First-principles data

DFT-PBEsol run on MnPt₂Zr (I4̄m2), spins up-up-down finished: density of states within about 0.4 eV of the Fermi level = 0.644 states/eV per atom, spin polarisation near the Fermi level = -7.49 %, largest spin moment on one atom = 3.344 μB, energy relative to the parallel start = 79.92 meV per Mn atom
DFT-PBEsol run on Co₅MoRuW (P1) finished: density of states within about 0.4 eV of the Fermi level = 0.900 states/eV per atom, energy relative to the Amm2 order = -0.010 meV/atom
N12 run on FeGaMnW (F4̄3m) finished: density of states within about 0.4 eV of the Fermi level = 0.345 states/eV per atom
DFT-PBEsol run on ZrHfN2 (P3m1), on the lattice of ZrTiN2 finished: density of states within about 0.4 eV of the Fermi level = 0.264 states/eV per atom
vdW-DF3-opt1 run on Ni5Cu4Bi2Sb (P3m1), on the lattice of Ni5Cu4Sn2Sb finished: density of states within about 0.4 eV of the Fermi level = 0.499 states/eV per atom
r²SCAN+D3(BJ) run on S₂Se₅TeZr₄ (P3m1), -1.5% biaxial strain in the (0001) plane finished: density of states within about 0.4 eV of the Fermi level = 0.185 states/eV per atom, energy relative to the unstrained cell = 5.225 meV/atom, mean in-plane stress, positive in tension = -2.072 GPa
DFT-r2SCAN run on AgCu₃Pb₂Te₆ (P1), +3% uniaxial strain along [001], other dimensions held finished: density of states within about 0.4 eV of the Fermi level = 0.542 states/eV per atom, energy relative to the unstrained cell = 5.648 meV/atom, uniaxial stress, positive in tension = 1.826 GPa
rMGGAC run on NiSe₄W (P2/c), +1.5% uniaxial strain along [100] (remark: doubtful: the run may have ended in a false, metastable or unconverged electronic or spin state) finished: density of states within about 0.4 eV of the Fermi level = 0.604 states/eV per atom
DFT-HSE06 run on Zn4Pd6SnPb (C2/m), on the lattice of Mg4Pd6SnPb finished: density of states within about 0.4 eV of the Fermi level = 0.319 states/eV per atom
DFT-r2SCAN run on Pd3Bi2Se2 (C2/m), +1.5% uniaxial strain along [001] finished: density of states within about 0.4 eV of the Fermi level = 0.308 states/eV per atom, energy relative to the unstrained cell = 0.822 meV/atom, uniaxial stress, positive in tension = 0.765 GPa
r²SCAN+SOC run on Mo₅Nb₂W₅ (P2/c), +0.5% biaxial strain in the (001) plane finished: density of states within about 0.4 eV of the Fermi level = 0.453 states/eV per atom
DFT-r2SCAN run on AlNi₃U₂ (P6₃/mmc), +2.4% uniaxial strain along [11-20] finished: density of states within about 0.4 eV of the Fermi level = 1.158 states/eV per atom, spin polarisation near the Fermi level = 15.11 %, largest spin moment on one atom = 1.340 μB
DFT-HSE06 run on Mo₄Pt₄Ru₄TaW₃ (Immm), -4.5% biaxial strain in the (001) plane, other dimensions held finished: density of states within about 0.4 eV of the Fermi level = 0.450 states/eV per atom, energy relative to the unstrained cell = 157.6 meV/atom, mean in-plane stress, positive in tension = -41.94 GPa
HSE03 run on Ba5SrLa2In8 (I4/mmm), +2% biaxial strain in the (100) plane, other dimensions held finished: density of states within about 0.4 eV of the Fermi level = 0.607 states/eV per atom, energy relative to the unstrained cell = 6.607 meV/atom, mean in-plane stress, positive in tension = 1.372 GPa
DFT-PBEsol run on mawsonite Cu₆Fe₂S₈Sn (remark: not the ground state) finished: density of states within about 0.4 eV of the Fermi level = 0.460 states/eV per atom, spin polarisation near the Fermi level = 21.67 %, largest spin moment on one atom = 2.169 μB
DFT-r2SCAN run on Au₅Mo (P2/m), -1.6% biaxial strain in the (001) plane finished: density of states within about 0.4 eV of the Fermi level = 0.501 states/eV per atom, largest spin moment on one atom = 2.321 μB
DFT-r2SCAN run on BaFePtO6 (P-31c) finished: density of states within about 0.4 eV of the Fermi level = 0.421 states/eV per atom, spin polarisation near the Fermi level = 45.45 %, largest spin moment on one atom = 2.368 μB
DFT-PBEsol run on AgAuGa₂Se₈ (P1̄) finished: density of states within about 0.4 eV of the Fermi level = 0.374 states/eV per atom
DFT-PBEsol run on CuIn₆Sb₂ (P6̄2m), P-62m order with 42% unlike pairs finished: density of states within about 0.4 eV of the Fermi level = 0.448 states/eV per atom, energy relative to the P-62m order with 50% unlike pairs = 55.30 meV/atom
DFT-PBEsol run on In₂S₄Sc (Imma) finished: density of states within about 0.4 eV of the Fermi level = 0.395 states/eV per atom
DFT-PBEsol run on Ni10AlGaAs2 (I4/mmm) (remark: doubtful: the average over energy may be far from the value at the Fermi level itself, and can even change the other way) finished: density of states within about 0.4 eV of the Fermi level = 0.412 states/eV per atom
HSEsol run on Au₅Mg₃PdZn₃ (Imm2) finished: density of states within about 0.4 eV of the Fermi level = 0.223 states/eV per atom
r²SCAN+SOC run on C₆H₁₂AgN₂O₈ (P1̄), at 2 GPa (remark: doubtful: the average over energy may be far from the value at the Fermi level itself, and can even change the other way) finished: density of states within about 0.4 eV of the Fermi level = 0.097 states/eV per atom
BLYP run on Ag₉Al₅Cd (R3) finished: density of states within about 0.4 eV of the Fermi level = 0.295 states/eV per atom
rVV10 run on Pt₃Se₄Te₄V (P3m1), no spin finished: density of states within about 0.4 eV of the Fermi level = 0.583 states/eV per atom, energy relative to the ferromagnetic start = 208.2 meV per V atom
r²SCAN+rVV10 run on Cr₉W₄ (R3̄m), -1.6% biaxial strain in the (0001) plane finished: density of states within about 0.4 eV of the Fermi level = 1.002 states/eV per atom, energy relative to the unstrained cell = 11.59 meV/atom, mean in-plane stress, positive in tension = -9.234 GPa
DFT-r2SCAN run on Nb₃Si₂Sn₂Ti (P3m1) finished: density of states within about 0.4 eV of the Fermi level = 0.492 states/eV per atom
PBEsol+SOC run on L10 FePd (P4/mmm), spins up-up-down finished: density of states within about 0.4 eV of the Fermi level = 1.345 states/eV per atom, largest spin moment on one atom = 2.811 μB, largest orbital moment on one atom, in size = 0.088 μB, energy relative to the parallel start = 187.2 meV per Fe atom; vs experiment: FePd (P4/mmm): ordered moment 3.01 μB (for Fe, extrapolated from room temperature to 0 K, by neutron diffraction)
SCAN run on Au₅Mn (Pmmn), no spin finished: density of states within about 0.4 eV of the Fermi level = 1.092 states/eV per atom
DFT-PBEsol run on Ag₃F₇Fe (Cmmm), +3.6% shear strain between [100] and [001] finished: density of states within about 0.4 eV of the Fermi level = 0.528 states/eV per atom, spin polarisation near the Fermi level = 35.13 %, largest spin moment on one atom = 3.982 μB, energy relative to the unstrained cell = 0.399 meV/atom, shear stress = 0.326 GPa
DFT-r2SCAN run on Al₃CdIn₄La₄Mg₄ (P4̄3m) finished: density of states within about 0.4 eV of the Fermi level = 0.475 states/eV per atom
PBEsol+SOC run on Mn₃O₈SbZn₂ (R3̄m) (remark: not the ground state) finished: density of states within about 0.4 eV of the Fermi level = 0.263 states/eV per atom, largest spin moment on one atom = 4.154 μB, largest orbital moment on one atom, in size = 0.008 μB